Task: estimate the DFT (PBEsol) result for tetragonal Al2InYN4 (space group I-4).
Answer: theoretical E_gap 1.79 eV

Task: estimate the DFT (PBEsol) result for Ba3SrGe2S8 (space group Pm).
Answer: average electronic part of the relative permittivity 5.285 and n_avg (long-wavelength limit, mean over directions) 2.299

Q: What does DFT (PBEsol) give for cubic Ca6GeO8 (space group Fm-3m)?
A: The cell volume per atom is 13.7 Å³/atom.

Task: estimate the r2SCAN meta-GGA result for FrTlIBr (space group P2/m) (remark: doubtful).
Answer: reciprocal of the direction-averaged inverse hole effective mass 1.136 m0

Q: What does WC give for orthorhombic Cd2MgTe3 (space group Cmc21)?
A: The theoretical E_gap is 1.16 eV.

Q: What does DFT (PBEsol) give for trigonal ordered Cd0.75Hg0.25Se0.625Te0.375 (space group P3m1)?
A: The C44 is 11.75 GPa, the Poisson's ratio from the Hill-averaged bulk and shear moduli is 0.366, the polycrystalline P-wave velocity is 3.213 km s⁻¹, the transverse elastic wave velocity in the polycrystal is 1.478 km s⁻¹ and the θ_D from the mean sound velocity is 158.7 K.

Q: What does HSE06 hybrid DFT give for NaScPb2O6 (space group R3)?
A: The theoretical E_gap is 2.01 eV.

Task: estimate the mBEEF result for trigonal Al6P3AsSb2 (space group P3m1).
Answer: formation energy -0.51 eV atom⁻¹

Q: What does HSEsol give for trigonal Al9Sc2Zr (space group P-3m1)?
A: The density of states within about 0.4 eV of the Fermi energy is 0.271 states/eV per atom.

Task: estimate the TASK result for Ag2TaAsO6 (space group P-1) (remark: doubtful).
Answer: reciprocal of the direction-averaged inverse hole effective mass 2.996 m0

Task: estimate the HSE12 result for orthorhombic GaNi2Cu2Zr (space group Imm2) (under biaxial strain of +1% in the (001) plane).
Answer: cell volume per atom 13.4 Å³/atom

Q: What does rSCAN give for trigonal ordered In0.5Ga0.5As0.25P0.75 (space group P3m1)?
A: The theoretical E_gap is 0.47 eV.

Q: What does r2SCAN meta-GGA give for HgZnSe2 (space group P-4m2) (at 1.5 GPa)?
A: The directionally averaged lattice thermal conductivity κ_L at 300 K is 1.692 W m⁻¹ K⁻¹, the lattice contribution to the thermal conductivity normal to the c axis at 300 K is 1.939 W m⁻¹ K⁻¹, the κ_ph ∥ c at 300 K is 1.198 W m⁻¹ K⁻¹ and the average lattice thermal conductivity of the isotopically pure crystal at 300 K is 1.706 W m⁻¹ K⁻¹.

In experiments on VBiO4 (C2/c), the volume is 12.88 Å³/atom (295 K, diffraction).
Task: estimate the DFT (PBEsol) result for monoclinic VBiO4 (space group C2/c).
Answer: cell volume per atom 12.6 Å³/atom

Task: estimate the DFT (PBEsol) result for CdZnGe2Bi4 (space group I-4) (-4.5% biaxial strain in the (001) plane, other dimensions held) (remark: without LO-TO splitting).
Answer: top zone-centre optical mode 210 1/cm

Task: estimate the HISS result for Mn2InGa (space group P4/mmm).
Answer: density of states within about 0.2 eV of the Fermi energy 0.293 states/eV per atom, spin polarisation in the vicinity of the Fermi level -8.60 % and largest atomic spin magnetic moment 4.516 μB

Measurements on NbN (hexagonal) at ambient pressure find a density of 8.4 g/cm³. Measurements on NbN (δ (NbN II), hexagonal, P63/mmc) at ambient pressure find a = 2.968, c = 5.535 Å (X-ray powder diffraction).
Task: estimate the r2SCAN meta-GGA result for anti-NiAs-type niobium mononitride (P = 10 GPa).
Answer: unit-cell edge length a 2.942 Å, c-axis length 5.527 Å, theoretical density 8.570 g/cm3, average distance from each atom to its closest neighbor 2.190 Å, shortest N nearest-neighbour distance 2.190 Å and maximum first-shell N–neighbour separation r_max 2.190 Å

Q: What does DFT-LDA give for tetragonal InZnSr4 (space group P4/mmm) (uniaxially strained by +2.4% along [001])?
A: The frequency of the lowest Γ-point optical mode (negative values denote imaginary frequencies) is 44.45 1/cm.

Q: What does DD-r2SCANH give for orthorhombic BrF3 (bromine trifluoride) (space group Cmc21)?
A: The theoretical minimum direct energy gap is 5.784 eV.

Task: estimate the DFT (PBEsol) result for orthorhombic AlGa2Sb3 (space group Pmm2).
Answer: formation energy -0.12 eV atom⁻¹

Task: estimate the r2SCAN+SOC result for Mg2LaYZn4In2 (space group C222).
Answer: cell volume per atom 21.6 Å³/atom

Q: What does PET-OMat-S (machine-learned potential) give for orthorhombic AlGa3P3N (space group Pmm2)?
A: The frequency of the lowest Γ-point optical mode (negative values denote imaginary frequencies) is 91.63 1/cm.

Task: estimate the PBEsol+DMFT result for hexagonal NiMn5 (space group P-62m).
Answer: largest persistent d-electron local moment in the paramagnet 0.526 μB, maximum instantaneous local moment of a d shell 2.108 μB and QP mass enhancement 1.588

Task: estimate the PET-OMat-S (machine-learned potential) result for tetragonal FeMn2Ti3 (space group P4/mmm) (remark: without LO-TO splitting).
Answer: top zone-centre optical mode 316 1/cm

Q: What does DFT-LDA give for rhombohedral Sn2O3 (tin sesquioxide) (space group R-3) (under biaxial strain of +2.4% in the (0001) plane) (remark: doubtful: it relaxed to a cell whose proportions differ from the given one's by over 8%; without LO-TO splitting)?
A: The top zone-centre optical mode is 589 1/cm.

Q: What does DFT-LDA give for tetragonal Ru2VTi (space group P4/mmm)?
A: The theoretical E_gap is 0.00 eV.

Q: What does r2SCAN meta-GGA give for tetragonal InNi6W (space group P4/mmm)?
A: The ρ(300 K) is 49.1 uOhm cm.

In the lab, WO3 (P21/c) shows a smallest direct gap of 3.5 eV (direct optical gap, photoelectrochemical).
Q: What does HSE06 hybrid DFT give for WO3 (space group Pbcn) (remark: doubtful: two programs disagree under PBEsol)?
A: The theoretical minimum direct energy gap is 2.742 eV.

Task: estimate the r2SCAN meta-GGA result for L12 Ni3Cr.
Answer: unit-cell edge length a 3.528 Å, theoretical density 8.627 g/cm3, average distance from each atom to its closest neighbor 2.494 Å and avg. distance from Cr to its 12 NNs 2.494 Å

Task: estimate the rSCAN result for cubic SrHfO3 (space group Pm-3m) (at 10 GPa).
Answer: cell volume per atom 13.3 Å³/atom

Task: estimate the DD-RSH-CAM result for trigonal ordered Cd0.2Zn0.8Te (space group P3m1) (under biaxial strain of +1% in the (0001) plane).
Answer: theoretical minimum direct energy gap 2.176 eV

Q: What does MACE-MPA-0 (machine-learned potential) give for cubic Zn2AuZr (space group Fm-3m)?
A: The G_Hill is 50.96 GPa, the E_Hill is 134.2 GPa, the C11 is 165.8 GPa, the C12 is 99.49 GPa, the C44 is 68.00 GPa and the Poisson's ratio from the Hill-averaged bulk and shear moduli is 0.316.